Calculated properties

Calculations on the scheelite-type hafnium germanate(1 0 1) surface (8.8 Å thin film) with HSE06 yield an IP of 7.22 eV.
With PBEsol+DMFT, we obtain for Ti2CrIr in P4/mmm a largest long-lived d-shell local moment in the paramagnetic state of 0.641 μB and an instantaneous d-shell moment (maximum over sites) of 2.094 μB.
Calculations on neutral Vac_Ti (site 2 of 3) in tetragonal HfNbTi₃C₅ in I4mm (50-site supercell) with HSE06 yield a N(E) within ~0.4 eV of EF of 0.177 states/eV per atom.
Calculations on monoclinic ordered CdSiSb₁.₅As₀.₅ in C2 with GLLB-SC yield a mh* (harmonic average over directions) of 0.090 m0.
With r²SCAN, we obtain for the orthorhombic ordered In₀.₅Ga₀.₅N(1 0 0) surface in Pmc2₁ (8.3 Å thin film) an electron affinity of 4.57 eV.
With PBEsol, we obtain for rhombohedral SrMnF₆ in R3̄m an average electron effective mass of 4.66 m0.
With PBEsol, we obtain for a neutral In-on-Ta antisite (site 2 of 2) in Ta3In2Se6 in C2 (33-atom cell, from the pure elements) a formation energy E_f of 2.95 eV.
With SevenNet-0 (machine-learned potential), we obtain for Pa_U in rhombohedral Ba₃UAgS₆ in R3̄c (1 out of 4) a substitution energy E_sub of -0.85 eV.
Calculations on the (110) surface of Co5GeSi4 in P4/m (13.6 Å film) with BEEF-vdW yield a N(E) within ~0.2 eV of EF of 0.446 states/eV per atom.
With EV93, we obtain for the orthorhombic Sc₂InN₃(0 1 0) surface in Pmmn (9.1 Å thin film) an IP of 3.30 eV.
Calculations on neutral Vac_Ti in monoclinic TiNiSi₄ in C2/m (36-site supercell) with LDA yield a N(E) within ~0.4 eV of EF of 0.370 states/eV per atom.
Calculations on La_Ba (14-fold site) in hexagonal Ba₄SrInAl₅ in P6̄m2 (1 out of 12) with HSE06 yield a N(E) within ~0.4 eV of EF of 0.514 states/eV per atom.
Calculations on a two-dimensional crystal of monoclinic Tl₂HfSe₃ in P2₁/m (2 ML) with r2SCAN+rVV10 yield a mean nearest-neighbour distance of 2.777 Å, a distance between the outermost atomic planes of 20.84 Å and a mean interlayer distance of 10.55 Å.
With MS1, we obtain for Mo_Ti in ilmenite-type nickel titanate (Mo doping level: 7.14%) (remark: not the ground state; doubtful) a M_tot per cell of 26 μB and a highest spin magnetic moment among all atomic sites of 1.670 μB.
Calculations on F substituting for O in Ba2CdPoO6 in Fm-3m (1 in 24) with r2SCAN+rVV10 (remark: doubtful) yield a substitution energy E_sub of -1.88 eV.
With HSE06, we obtain for hexagonal Co₅Ni in P6̄2m (remark: doubtful: it includes the strain energy of another functional's geometry) a ΔHf of 0.04 eV/atom.
With PBEsol, we obtain for a neutral vanadium-on-hafnium antisite defect in trigonal Ba₃Hf₂VO₉ in P3̄m1 (30-site supercell) a spin polarization around the Fermi energy of 80.08 %, a M_tot per cell of 3 μB and a highest spin magnetic moment among all atomic sites of 0.913 μB.
With r²SCAN, we obtain for hexagonal ZrFe₆Ge₆ in P6/mmm (remark: not the ground state) a N(E) within ~0.4 eV of EF of 0.490 states/eV per atom, a spin polarization around the Fermi energy of -13.64 % and a highest spin magnetic moment among all atomic sites of 2.351 μB. When it is measured, the ordered moment is 1.96 μB (for Fe, 2 K, powder neutron diffraction).
With MACE-MPA-0 (machine-learned potential), we obtain for the (11-20) surface of Na2AgAuTe2 in P-6m2 (9.3 Å film) an E_surf of 0.23 J m-2.
Calculations on the monoclinic Sr₂AgAl(0 1 0) surface in P2₁/m (7.0 Å thin film) with vdW-DF3-opt2 yield a N(E) within ~0.2 eV of EF of 0.734 states/eV per atom.
With r²SCAN, we obtain for Pb_In (site 1 of 2) in tetragonal YZnIn₆ in P4/mmm (1 out of 24) a substitution energy E_sub of 0.14 eV.
With LAK, we obtain for a neutral Si interstitial in PdSi2P3 in Imm2 (30-atom cell) (remark: doubtful: the average over energy may be far from the value at the Fermi level itself, and can even change the other way) a N(E) within ~0.4 eV of EF of 0.151 states/eV per atom.
With HSE06, we obtain for I_S (site 1 of 2) in monoclinic Sn₄AsSeS₂ in P2/m (1 out of 8) a substitution energy E_sub of 0.48 eV.
With MACE-MPA-0 (machine-learned potential), we obtain for Tl6AsPO8 in P3 an arithmetic mean of the Voigt and Reuss shear moduli of 5.31 GPa, a VRH-averaged elastic modulus E of 13.08 GPa, a maximum zone-centre vibrational frequency of the computational cell of 922.2 cm^-1, a ΔH_mix relative to Tl₃PO₄ (P63) and Tl₃AsO₄ (P63) of 0.584 meV atom⁻¹, a Poisson's ratio (Voigt–Reuss–Hill average) of 0.231 and a polycrystalline longitudinal elastic wave velocity vl of 1.533 km s⁻¹.